First-principles data

compound; symmetry; functional; result; measured
hexagonal ordered GaTe0.5Se0.5; P-6m2; HSE06+D3; calculated direct gap E_g,dir 1.000 eV; GaTe0.5Se0.5 (alloy, monoclinic, C2/m): band gap 1.8 eV (nanostructure, photoluminescence)
tetragonal W2Ni6MgZn3; I4mm; r2SCAN; cell volume per atom 12.4 A^3/atom; -